DFT results

Compound & Symmetry & Case & Functional & Remark & Result & experimental value \\
\hline
rock-salt NbC & Fm-3m & -1.5% biaxial strain in the (111) plane & MACE-MPA-0 (machine-learned potential) & - & elastic strain energy 8.916 meV per atom; mean in-plane normal stress in the tension-positive convention -8.460 GPa & - \\
titanium oxyfluoride & #123 & at 3 GPa & GW (G0W0 from LDA) & - & calculated lowest direct bandgap 4.368 eV & - \\
rock-salt sodium bromide & #225 & - & DFT (PBE) & - & calculated lowest direct bandgap 4.227 eV & band gap 7.1 eV \\
iron diboride & #62 & +1% biaxial strain in the (010) plane & DFT-LDA & - & calculated bandgap 0.43 eV & - \\
beta-MgPd3 & Pm-3m & - & PBE+SOC & - & density of states within about 0.2 eV of the Fermi energy 0.930 states/eV per atom; average band velocity magnitude at E_F 3.064 10⁵ m/s & - \\
ZrTa2W2Cr & #12 & - & DFT (PBEsol) & - & heat of formation 0.15 eV/atom & - \\
Zr2N2O & #12 & - & DFT (PBE) & - & ρ_calc 6.111 g/cc; ⟨d_NN⟩ 2.149 Å; unit-cell parameter a 13.75 Å; unit-cell parameter b 3.306 Å; unit cell dimension c 8.257 Å; conventional unit-cell parameter β 100.4 ° & - \\
Zn5S4Te & #119 & - & LAK & - & reciprocal of the direction-averaged inverse hole effective mass 0.474 mₑ & - \\
BAlN2 & P-4m2 & - & MACE-MPA-0 (machine-learned potential) & - & heat of formation -1.02 eV/atom & - \\
ScZn2Te3F & P-6m2 & - & DFT (PBE) & - & density of states within about 0.2 eV of the Fermi energy 0.128 states/eV per atom & - \\
RbKSn2O3 & #166 & +1% biaxial strain in the (0001) plane & DFT (PBEsol) & - & V/N 22.4 Å3/atom & - \\
Al2BN3 & - & nanosheet & DFT (PBE) & - & calculated lowest direct bandgap 3.221 eV & - \\
2H-gallium antimonide & - & - & HSE06 hybrid DFT & - & calculated bandgap 0.77 eV & GaSb (P63mc): band gap 0.84 eV (nanostructure, monochromated valence EELS onset) \\
FeCo3 & P-6m2 & - & DFT-LDA & - & magnetization M 1.84 μ_B/atom & - \\
AlBP2 & P3m1 & -2% biaxial strain in the (0001) plane & HSE06@PBE & - & calculated bandgap 1.05 eV & - \\
SnGeSi10 & #8 & -2% biaxial strain in the (100) plane & DFT (PBEsol) & doubtful: the gap is so narrow that the bands may be inverted & reciprocal of the direction-averaged inverse hole effective mass 0.206 mₑ & - \\
LaYAl2O6 & P4/mmm & +1.5% biaxial strain in the (001) plane & DFT (PBE) & - & V/N 10.9 Å3/atom & - \\
YSiGeNbS8 & I-4m2 & - & HSE06@PBE & - & calculated bandgap 1.65 eV & - \\
β-Si3N4 & P63/m & +2.4% uniaxial strain along [11-20] & DFT (PBEsol) & - & V/N 10.6 Å3/atom & unstrained Si3N4 (P63/m): volume 10.39 Å³/atom (200 K, diffraction) \\
SnGe6Pb & P3m1 & - & DFT-LDA & - & V/N 25.5 Å3/atom & - \\
Sr2HfSnO6 & #83 & - & DFT (PBEsol) & - & calculated bandgap 3.51 eV & - \\
Al2PAs & #115 & +3% shear strain between [001] and [110] & HSE06 hybrid DFT & - & calculated bandgap 2.11 eV & - \\
calcite CaCO3 & R-3c & - & SCAN & doubtful: it includes the strain energy of another functional's geometry & total-energy difference E − E_Pnma -12.14 meV per atom & - \\
NiPd & P-3m1 & - & EAM (force field) & without LO-TO splitting & highest optical phonon frequency at Γ 267 1/cm & - \\